Crystal, Symmetry, System, Method, Remark, Result, measured
BaO2, P63/mmc, -, r2SCAN, -, calculated E_g^dir 3.41 eV, -
Cs4NiO5, P-1, -, r2SCAN+U, -, calculated E_g^dir 0.20 eV, -
Li2BeSi5N8, P1, -, r2SCAN, -, ρ 3.12 g/cc; E_coh 5.56 eV/atom, -
RuTc(PO4)3, R-3, -, r2SCAN, -, V/N 13 Å³ per atom, -
Tl2HgSe4, I-42d, -, r2SCAN+rVV10, -, net magnetic moment μ 0.0 μB per atom, -
Pb2PtI6, P21/c, -, HSE06, -, calculated E_g^dir 1.94 eV, -
LuCo2GeSi, P4/nmm, -, r2SCAN, -, net magnetic moment μ 0.0 μB per atom, -
Cs2AgAuCl6, P-1, -, r2SCAN+rVV10, -, E_form -1.3 eV/atom, -
MgAu6Sb, P4/mmm, -, r2SCAN, -, V/N 18 Å³ per atom, -
La2MgCoO6, P21/c, -, r2SCAN+U, -, net magnetic moment μ 0.0 μB per atom, -
Mg3Rh, C2/m, -, r2SCAN, -, ρ 4.08 g/cc; energy above the lowest-energy combination of other phases 28 meV/atom; E_coh 2.96 eV/atom; N(E_F) 0.37 per eV per atom, -
CsBaAu3Sb2, R-3m, -, r2SCAN+rVV10, -, ρ 7.96 g/cc; E_coh 3.47 eV/atom, -
rhombohedral yttrium oxide chloride, -, -, HSE06+D3, -, E_form -3.4 eV/atom, "YOCl (P4/nmm): formation enthalpy = -1005 kJ/mol, or -3.472 eV/atom (powder, 298 K, solution calorimetry in 4 N HCl)"
NaTm2AgTe4, C2/m, -, HSEsol, 4f levels left out, calculated band gap 1.6 eV, -
LiCoP2O7, P21, -, r2SCAN+U, -, V/N 12 Å³ per atom, -
Mn2ReTcO6, R3, -, r2SCAN, -, ρ 7.39 g/cc; energy above the lowest-energy combination of other phases 95 meV/atom; E_coh 5.44 eV/atom, -
Ce3Ti2N6, I4/mmm, -, r2SCAN, -, E_form -1.8 eV/atom, -
Cs2Fe2V2O9, P-3m1, -, r2SCAN+U, -, largest site-resolved magnetic moment 3.69 μB; magnetic polarization J 0.00 T; energy advantage of parallel spin alignment over the best alternative arrangement -134 meV per magnetic atom, -
Cs4Zn2TeS3, Pmc21, -, HSEsol, -, V/N 33 Å³ per atom, -
Er3O4I, Cmcm, -, PBE, -, V/N 18 Å³ per atom, -
Cu2Co3Se4, P-4m2, species: I, r2SCAN, -, energy given off on taking up solid I 0.43 eV per I atom; weight gain in the first step of iodine uptake 25.6 %, -
Ga2ZrS4, P3m1, -, HSE06, -, calculated E_g^dir 1.91 eV, -
Na4NiPtP4, C2/m, -, r2SCAN, -, V/N 20 Å³ per atom, -
LaCoC, P63/mmc, -, r2SCAN, -, E_form -0.1 eV/atom, -